Task: estimate the DFT (r2SCAN) result for cubic AuNi2Si in No. 225.
Answer: volume per atom 12.5 Å³ per atom

Q: What does PET-MAD-S 1.6 (machine-learned potential) give for Li3Sb in Fm-3m?
A: The volume per atom is 17.5 Å³ per atom.
When it is measured, the volume is 17.64 Å³/atom (diffraction).

Task: estimate the MACE-MPA-0 (machine-learned potential) result for tetragonal Ta2Si in No. 140.
Answer: volume per atom 16.2 Å³ per atom

Task: estimate the GFN1-xTB (tight binding) result for zinc-blende InP in F-43m (-0.75% biaxial strain in the (001) plane).
Answer: volume per atom 26.5 Å³ per atom
In experiments on unstrained InP (F-43m), the volume is 25.03 Å³/atom (diffraction).